Benchmark for Pd5B2 (C2/c)

Density: calculated: DFT-r2SCAN 10.58 g/cm³; DFT-PBEsol 10.82 g/cm³ | lab: 10.684 g/cm³ (X-ray)
Volume: calculated: DFT-r2SCAN 12.42 Å³/atom; DFT-PBEsol 12.14 Å³/atom | lab: 12.29 Å³/atom (diffraction); 12.26 Å³/atom (diffraction)
Formation energy: calculated: DFT-PBEsol -0.304 eV/atom; DFT-r2SCAN -0.263 eV/atom | lab: -179.3 kJ/mol, or -0.2655 eV/atom (formation enthalpy, Mn5C2 type)